Calculated properties

Formula  Space group  System  measured  Functional  Remark  Result
Nb2IrRh  P4/mmm  Ni_Rh center, 25% Ni doping  -  PBEsol+DMFT  -  long-time d-shell moment in the paramagnet (maximum over sites) 0.084 Bohr magnetons; max. d-shell μ_inst 1.722 Bohr magnetons
Mg2TiO4  P4122  Bi_Ti center, sublattice concentration 1/4  -  r²SCAN  doubtful: the moment doesn't fit the electron count, so bands are partly filled on this k-mesh  total spin moment per cell 0.798 Bohr magnetons; largest local magnetic moment (spin contribution) 0.144 Bohr magnetons
K3TiNb2O9  P-3m1  neutral V_K center (site 1 of 2), supercell size: 30 atoms, reference: pure elements  -  GGA-PBEsol  -  formation energy 4.66 eV
HfV6P4  P-6m2  -  -  HSE06  -  electronic density of states near the Fermi level (within about 0.4 eV) 0.562 states/eV per atom
AgAlSe2(10-10) surface  R-3m  6.4 Å slab  -  HSE06  -  E_vac − E_CBM 4.44 eV
black P  -  Cl_P center, sublattice concentration 1/24  -  LDA  doubtful: it includes the strain energy of another functional's geometry  substitution energy E_sub 0.94 eV
Ta3W3Mo  R3m  neutral Ta vacancy (next to 2 Ta and 6 W), 28-atom cell  -  GGA-PBEsol  -  electronic density of states near the Fermi level (within about 0.4 eV) 0.669 states/eV per atom
LuPO4  I41/a  Mg_Lu center, sublattice concentration 1/4  undoped LuPO4 (I41/amd): optical gap 8.6 eV (host exciton creation energy)  MS1  -  calculated largest energy gap near the Fermi level 6.465 eV; calculated E_LUMO − E_HOMO 0.000 eV
Sr2NiCu  R3m  neutral V_Sr center (site 2 of 2), supercell size: 28 atoms, reference: pure elements  -  HSE06  doubtful: it includes the strain energy of another functional's geometry  formation energy 1.95 eV
SrFeCoSi2(100) surface  I-4m2  9.9 Å slab  -  GGA-PBEsol  -  electronic density of states near the Fermi level (within about 0.2 eV) 0.640 states/eV per atom; DOS spin polarization near EF -11.42 %; largest local magnetic moment (spin contribution) 1.835 Bohr magnetons
ordered Ba0.5Sr0.5  P63/mmc  neutral Sr_Ba center, 36 atoms per supercell  -  HSE06  -  electronic density of states near the Fermi level (within about 0.4 eV) 1.240 states/eV per atom
Ta2Ru3Co3  P4mm  neutral Ru_Co center (next to 4 Co, 4 Ru and 4 Ta), 32 atoms per supercell  -  HSE12  -  electronic density of states near the Fermi level (within about 0.4 eV) 0.554 states/eV per atom
ordered CsCl0.75Br0.25  Pm-3m  neutral Br_Cl center, 32 atoms per supercell  -  LDA  -  calculated largest energy gap near the Fermi level 4.258 eV; calculated E_LUMO − E_HOMO 4.258 eV
TaWMo2N4  C2  neutral V_N center (next to 3 Mo, 2 Ta and 1 W), 24 atoms per supercell  -  rev-vdW-DF2  -  electronic density of states near the Fermi level (within about 0.4 eV) 0.424 states/eV per atom
Nb2Te3(100) surface  C2/m  18.6 Å slab  -  LDA  -  WF 4.76 eV
BeZn3S4  I-42m  (100) surface, 10.5 Å film  -  r²SCAN+rVV10  -  surface energy σ 1.64 J m⁻²
Ga4Al2P3As3  Pm  neutral Al_As center (site 1 of 3), 24 atoms per supercell  -  LDA  doubtful  total spin moment per cell 0.127 Bohr magnetons; largest local magnetic moment (spin contribution) 0.051 Bohr magnetons
Ag4Cu5  P3m1  Au_Ag center (site 3 of 4), 25% Au doping  -  vdW-DF2  -  electronic density of states near the Fermi level (within about 0.4 eV) 0.305 states/eV per atom
TaPt3S4Se4  P3m1  I substituting for S (site 4 of 4), 1 in 12  -  HSE12s  -  electronic density of states near the Fermi level (within about 0.4 eV) 0.150 states/eV per atom
Sc2SbTe  P4/mmm  -  -  GGA-PBEsol  -  bulk modulus B 72 GPa
ZnInAlTe4  I-4  Tl_In center, sublattice concentration 1/8  -  r²SCAN+rVV10  doubtful: it includes the strain energy of another functional's geometry  substitution energy E_sub 0.87 eV
SrY2Sn9  P4/mmm  Sb substituting for Sn (site 1 of 4), 1 in 18  -  r²SCAN  -  average distance from the dopant site to its 12 nearest neighbors 3.431 angstrom; relative change in mean atomic volume 0.427 %
Ti6Al2C(111) surface  Fm-3m  14.1 Å slab  -  HSE06  -  calculated bandgap 0.00 eV
Ba2AuInO4  P4/mmm  Cd_In center, sublattice concentration 1/4  -  r²SCAN  -  substitution energy E_sub 2.73 eV
Hf2ZrC3  I4/mmm  (100) surface, 9.8 Å film  -  rMS-RPBEl  doubtful: it includes the strain energy of another functional's geometry  surface energy σ 3.45 J m⁻²
Cd2ZnSSe2(11-20) surface  P3m1  10.3 Å slab  -  GGA-PBEsol  -  E_vac − E_CBM 4.29 eV
TiAl3-type Pd3In  I4/mmm  Ga_In center, sublattice concentration 1/8  -  r²SCAN  -  unit cell dimension a 4.121 angstrom; unit-cell edge length c 7.455 angstrom; average distance from the dopant site to its 12 nearest neighbors 2.781 angstrom; relative change in mean atomic volume -0.989 %
BaLaFeO4  I4mm  neutral Ba-on-La antisite, 35-atom cell  -  GGA-PBEsol  -  electronic density of states near the Fermi level (within about 0.4 eV) 0.315 states/eV per atom; DOS spin polarization near EF -51.30 %; total spin moment per cell 16.63 Bohr magnetons; largest local magnetic moment (spin contribution) 2.820 Bohr magnetons
Hf4SnS10  C2/m  -  -  rev-vdW-DF2  -  formation energy -1.46 eV/atom
ordered GaP0.5As0.5  -  (110) thin film, thickness of about 10 Å, with substitution of the outermost As by N  -  LDA  doubtful: the cells may differ in a second way, such as a distortion that only some of them made, so their differences needn't come from the stated change  E_vac − E_CBM 4.76 eV
Lu2Au2Sn  P42/mnm  -  -  GGA-PBEsol  -  formation energy -0.85 eV/atom
rock-salt BaO  -  Ce_Ba center, 6.25% Ce doping  undoped BaO (rocksalt, Fm-3m): band gap 4.0 eV  DD-r²SCANH  doubtful: the moment doesn't fit the electron count, so bands are partly filled on this k-mesh  calculated largest energy gap near the Fermi level 2.416 eV; calculated E_LUMO − E_HOMO 0.000 eV; total spin moment per cell 1.25 Bohr magnetons; largest local magnetic moment (spin contribution) 0.957 Bohr magnetons